First-principles data

When SrPbSeIF (P4/nmm) is calculated with optB86b-vdW, the total magnetic moment per atom is 0.0 μB per atom.
We ran r2SCAN on Pd8B (Fm-3m) and found that its total magnetic moment per atom is 0.0 μB per atom.
When LiBa₈Mg₂MnMo₄O₂₄ (No. 139) is calculated with r2SCAN+U (remark: the magnetic order is undecided), the total magnetic moment per atom is 0.1 μB per atom.
When Dy₂CF₂ (No. 129) is calculated with r2SCAN+rVV10 (remark: 4f moments left out), the total magnetic moment per atom is 0.0 μB per atom.
We ran r2SCAN+U on Li₂CuO₂ (No. 71) and found that its total magnetic moment per atom is 0.0 μB per atom. As measured, it has a saturation moment per atom of 0.198 μB (single crystal, in a saturating field, 1.45 K, pulsed-field magnetization to 60 T).
We ran r2SCAN on VNiPt (No. 63) and found that its total magnetic moment per atom is 0.5 μB per atom.
When SnSi₂O₆ (No. 2) is calculated with r2SCAN+rVV10, the total magnetic moment per atom is 0.0 μB per atom.
When La2BC (P21/m) is calculated with r2SCAN (remark: the magnetic order is undecided), the total magnetic moment per atom is 0.1 μB per atom.
We ran r2SCAN+rVV10 on K2GeF6 (P-3m1) and found that its total magnetic moment per atom is 0.0 μB per atom.
When Li3Eu3Te2O12 (Ia-3d) is calculated with r2SCAN (remark: the magnetic order is undecided), the total magnetic moment per atom is 0.9 μB per atom.
When MgHgCd₂S₄ (No. 121) is calculated with HSEsol, the total magnetic moment per atom is 0.0 μB per atom.
We ran r2SCAN+rVV10 on CaHf₂N₃ (No. 12) and found that its total magnetic moment per atom is 0.0 μB per atom.